Simulation summary

* SnOS [P213]: PET-MAD-S 1.6 (machine-learned potential) lowest optical phonon at the zone centre (negative if imaginary) 103.5 cm⁻¹
* BiLiMg [No. 129]: DFT (PBEsol) lowest optical phonon at the zone centre (negative if imaginary) 46.66 cm⁻¹
* D022 titanium trialuminide, -0.8% [110] uniaxial strain: PET-OMat-S (machine-learned potential) lowest optical phonon at the zone centre (negative if imaginary) 203.0 cm⁻¹
* C11b molybdenum digermanide: DFT (PBE) lowest optical phonon at the zone centre (negative if imaginary) 184.2 cm⁻¹
* tetragonal lead(II) titanate, (001) plane strained biaxially by -1.2%: DFT (PBEsol) lowest optical phonon at the zone centre (negative if imaginary) 98.47 cm⁻¹, mean electronic relative permittivity 6.871, long-wavelength refractive index (mean over directions) 2.621, birefringence (extraordinary less ordinary index) -0.104 [expt.: unstrained PbTiO3 (P4mm): electronic permittivity 6.25, refractive index 2.668 (ceramic, at 633 nm, 300 K, ellipsometry)]
* ordered Mg0.5Zn0.5SiO3 [No. 146]: DFT (PBEsol) lowest optical phonon at the zone centre (negative if imaginary) 150.0 cm⁻¹
* ordered In0.5Al0.5As0.5Sb0.5 [No. 25], +3.6% [001] uniaxial strain: MACE-MPA-0+D3(BJ) (machine-learned potential) lowest optical phonon at the zone centre (negative if imaginary) 52.52 cm⁻¹
* tin(IV) oxide [No. 136], with the lattice vectors of PbO2: r2SCAN meta-GGA lowest optical phonon at the zone centre (negative if imaginary) 132.4 cm⁻¹
* GeSb2Se2Te2 [No. 44]: PET-MAD-S 1.6 (machine-learned potential) lowest optical phonon at the zone centre (negative if imaginary) -107.3 cm⁻¹
* cubic BaSnO3 [Pm-3m]: rigid-ion Morse (force field) lowest optical phonon at the zone centre (negative if imaginary) 140.4 cm⁻¹
* tantalum disulphide, nanosheet, -1% in-plane biaxial strain: SevenNet-0 (machine-learned potential) lowest optical phonon at the zone centre (negative if imaginary) 131.4 cm⁻¹
* rubidium niobate [No. 38], with the lattice vectors of KNbO3: SevenNet-l3i5 (machine-learned potential) lowest optical phonon at the zone centre (negative if imaginary) 74.90 cm⁻¹
* WMoO6 [P4/mmm], at 6 GPa: PET-OMat-S (machine-learned potential) lowest optical phonon at the zone centre (negative if imaginary) -270.6 cm⁻¹
* InZnScO4 [No. 160]: DFT (PBEsol) lowest optical phonon at the zone centre (negative if imaginary) 79.98 cm⁻¹
* Ga2PdLa [No. 65]: MACE-MPA-0 (machine-learned potential) lowest optical phonon at the zone centre (negative if imaginary) 53.10 cm⁻¹
* In2Zn2O5 [No. 194]: SevenNet-0 (machine-learned potential) lowest optical phonon at the zone centre (negative if imaginary) 31.91 cm⁻¹